zinc-blende BeSe [No. 216], on the r2SCAN structure by r2SCANh → calculated least direct gap 5.61 eV [measured: smallest direct gap 5.5 eV (zincblende, direct gap at zone centre)]
Bi7O5F11 [C2], on the r2SCAN structure by B3LYP (remark: it relaxed far from the starting structure) → calculated least direct gap 5.71 eV [measured: band gap 4.05 eV (UV-vis diffuse reflectance)]
Mg48Si34O85(OH)62 [Pm] by DFT (PBEsol) (remark: it relaxed far from the starting structure) → calculated least direct gap 4.29 eV
CeWO4Cl [Pc], on the r2SCAN+U structure by HSE06 hybrid DFT → calculated least direct gap 2.89 eV